Computed values

BaSm2CuO5 in Pnma, No. 62; r²SCANh (remark: 4f moments left out); spin moment of Cu 0.68 μB
Ba2YCu3O7 in Pmmm, No. 47; MS2; spin moment of Cu 0.51 μB
CuSO4 in Pnma, No. 62; rVV10; spin moment of Cu 0.58 μB; vs lab value: ordered moment 0.83 μB (for Cu, 4.2 K)
CuAl2O4 spinel; r²SCAN0; spin moment of Cu 0.82 μB
monoclinic CuF2; B3LYP; spin moment of Cu 0.80 μB; vs lab value: ordered moment 0.75 μB (monoclinic distorted rutile, for Cu, neutron powder diffraction)
BaNd2CuO5 in P4/mbm; r2SCAN (remark: 4f moments left out); spin moment of Cu 0.61 μB
green phase BaTm2CuO5; B3LYP (remark: 4f moments left out); spin moment of Cu 0.67 μB
Ca2CuO3 in Immm; HSE06; spin moment of Cu 0.65 μB; vs lab value: ordered moment 0.1 μB (for Cu, approximate value)
tolbachite (CuCl2); r²SCAN+D3; spin moment of Cu 0.57 μB; vs lab value: ordered moment 0.5 μB (for Cu, at 2 K, by neutron diffraction, on a powder)
LiCuVO4 in Imma, No. 74; PBEsol; spin moment of Cu 0.56 μB; vs lab value: ordered moment 0.31 μB (orthorhombically distorted inverse spinel, single crystal, for Cu, elastic neutron diffraction)
BaHo2CuO5 in Pnma; r2SCAN (remark: 4f moments left out); spin moment of Cu 0.63 μB
haydeeite (Cu3Mg(OH)6Cl2); revTPSS; spin moment of Cu 0.67 μB
Cu3CdTi4O12 in Im-3; r2SCAN; spin moment of Cu 0.64 μB
tetragonal KCuF3 in I4/mcm, No. 140; rVV10; spin moment of Cu 0.61 μB; vs lab value: ordered moment 0.54 μB (tetragonal polytype, I4/mcm, for Cu)
Ba2CuTeO6 in C2/m; AM05; spin moment of Cu 0.50 μB
CuV2S4 in Fd-3m, No. 227; optB86b-vdW; spin moment of Cu 0.00 μB; spin moment of V 1.09 μB
Tl2Ba2CaCu2O8 in I4/mmm; vdW-DF3-opt2; spin moment of Cu 0.00 μB
tenorite (CuO); revTPSS; spin moment of Cu 0.47 μB; vs lab value: ordered moment 0.65 μB (for Cu)
Y-124 (Ba2YCu4O8); RPBE; spin moment of Cu 0.00 μB
triclinic CuWO4 in P-1; HSEsol; spin moment of Cu 0.76 μB; vs lab value: ordered moment 0.67 μB (triclinic cuproscheelite, for Cu)
green phase BaY2CuO5; revPBE; spin moment of Cu 0.55 μB; vs lab value: ordered moment 0.55 μB (orthorhombic Pnma, for Cu, neutron diffraction)